Calculated properties

BaSrCa2P2O in I4mm, tetragonal by PBEsol (remark: without LO-TO splitting) => top zone-centre optical mode 384 cm-1
Al6Si5 in R-3c, rhombohedral by PET-MAD-S 1.6 (machine-learned potential) (remark: without LO-TO splitting) => top zone-centre optical mode 431 cm-1
CV2 in P-3m1, -1.2% uniaxial strain along [11-20] by PET-MAD-S 1.6 (machine-learned potential) (remark: without LO-TO splitting) => top zone-centre optical mode 708 cm-1
ordered Hg0.8Mg0.2S in R3m, rhombohedral by r2SCAN (remark: without LO-TO splitting) => top zone-centre optical mode 356 cm-1
CaSO4 in Cmcm, orthorhombic by PBEsol (remark: without LO-TO splitting) => top zone-centre optical mode 1195 cm-1 [measured: highest zone-centre phonon = 1160 cm⁻¹ (Raman)]
In3Al4P7 in R3m, rhombohedral, +3.6% uniaxial strain parallel to [1-100] by r2SCAN (remark: without LO-TO splitting) => top zone-centre optical mode 466 cm-1
Rb2SnTeO6 in R3, rhombohedral, in the unit cell of K2SnTeO6 by r2SCAN (remark: without LO-TO splitting) => top zone-centre optical mode 702 cm-1
Cs3TaS2Po2 in Fmm2 by HSE06 (remark: without LO-TO splitting) => top zone-centre optical mode 444 cm-1